DFT results

* Zr$_6$In$_2$N [#225]: DFT-HSE06 electronic DOS in a window of about ±0.2 eV centered on the Fermi energy 0.971 states/eV per atom
* KLiCd3O4 [Cm], P substituting for O (site 1 of 4), 1 in 12: DFT-r2SCAN total spin magnetic moment of the cell 1 μB, maximum atom-resolved spin moment 0.435 μB
* WNi$_2$ [#191], (10-10) surface, film thickness 7.0 Å: AM05 workfunction 4.57 eV
* Fe$_5$Ni$_6$Si [#12], neutral Ni vacancy (V$_\text{Ni}$) (next to 6 Fe, 4 Ni and 2 Si), 24-atom cell, μ$_i$ = μ$_i$(pure element): BEEF-vdW (remark: doubtful: it includes the strain energy of another functional's geometry) defect formation enthalpy ΔH$_f$ 1.53 eV
* In$_2$Si$_2$O$_7$ [#227], Si-site Cu (Cu$_\text{Si}$), substituted fraction x = 1/8: DFT-r2SCAN lattice constant a 9.477 Å, average distance from the impurity site to the 6 nearest atoms 1.926 Å, lattice volume change on a per-atom basis 1.428 %
* VCr7Fe [Fmm2]: DFT-r2SCAN density 7.544 g/cm^3, mean NN distance 2.435 Å, lattice constant a 2.855 Å, b-axis lattice constant 12.04 Å, lattice parameter c 12.05 Å, average distance d$_{avg}$ from Cr to the 8 nearest atoms 2.460 Å
* Ni$_6$AuAg$_3$Sn$_2$ [#156]: DFT-PBEsol atomic volume 15.5 Å³ per atom
* BaZn$_3$Ga [#107], (100) surface, film thickness 9.0 Å: DFT-r2SCAN mean NN distance 2.720 Å, vertical distance between the film's topmost and bottommost nuclei 7.094 Å, shortest interatomic contact 2.463 Å
* LiBaAlF6 [P312], (11-20) surface, 7.7 Å film: vdW-DF-C09 calculated E$_{gap}$ 5.98 eV
* SrTeO$_4$ [#13], (001) surface, film thickness 10.6 Å: DFT-r2SCAN calculated E$_{gap}$ 2.74 eV
* SrTeO$_3$ [#14], O-site P (P$_\text{O}$) (site 3 of 3), substituted fraction x = 1/24: DFT-PBEsol ΔE$_{sub}$ 5.02 eV
* NbPt$_3$, slab model of the (100) surface, thickness ≈ 9 Å, Pd substituted for the outermost Pt: HSE03 calculated E$_{gap}$ 0.00 eV
* CdGa$_2$Se$_2$Te$_2$ [#1]: DFT-PBEsol calculated largest gap near E$_F$ 1.153 eV, calculated ε(lowest unoccupied) − ε(highest occupied) 1.153 eV
* GaAl3N2As2 [Pm], Si substituting for Al (site 1 of 3), 1 in 12: MACE-MPA-0 (machine-learned potential) (remark: doubtful: it relaxed to a cell whose proportions differ from the given one's by over 8%) ΔE$_{sub}$ 1.18 eV
* TlHBr$_2$, slab model of the (100) surface, thickness ≈ 7 Å, indices referred to the ordered cell, I substituted for the outermost Br: HISS+SOC ionization potential (IP) 6.48 eV
* CsMnBr3 [P63/mmc]: DFT-r2SCAN (remark: not the ground state) formation enthalpy -1.74 eV/atom
* Pd$_3$Se$_4$ [#12], (110) surface, film thickness 10.9 Å: HSE12s (remark: doubtful: it includes the strain energy of another functional's geometry) surface formation energy 0.32 J/m2
* Pd$_5$ZnP [#123], neutral native Pd interstitial (Pd$_\text{i}$), 28-atom cell, μ$_i$ = μ$_i$(pure element): DFT-PBEsol defect formation enthalpy ΔH$_f$ 2.06 eV
* V$_3$Ru [#63], (001) surface, film thickness 10.4 Å: r²SCAN+SOC surface formation energy 3.07 J/m2
* CaCuO$_2$ [#123], Cu-site Cd (Cd$_\text{Cu}$), substituted fraction x = 1/8: MS-PBEl (remark: doubtful: it includes the strain energy of another functional's geometry) ΔE$_{sub}$ 0.52 eV
* cubic MgO$_2$, Mg-site Nb (Nb$_\text{Mg}$), substituted fraction x = 1/8: SCAN+rVV10 calculated largest gap near E$_F$ 1.820 eV, calculated ε(lowest unoccupied) − ε(highest occupied) 1.820 eV; vs lab value: MgO2 (Pa-3): optical gap = 4.41 eV (nanostructure, UV-Vis absorption)
* Zr$_3$PdNiCuAl$_3$ [#174], neutral Al vacancy (V$_\text{Al}$), 27-atom supercell: DFT-HSE06 electronic DOS in a window of about ±0.4 eV centered on the Fermi energy 0.503 states/eV per atom
* SrAu10Zn2 [P-1]: SOGGA11 electronic DOS in a window of about ±0.4 eV centered on the Fermi energy 0.291 states/eV per atom
* BaIr$_4$Ge$_6$ [#121], (001) surface, film thickness 9.0 Å: DFT-r2SCAN electronic DOS in a window of about ±0.2 eV centered on the Fermi energy 0.408 states/eV per atom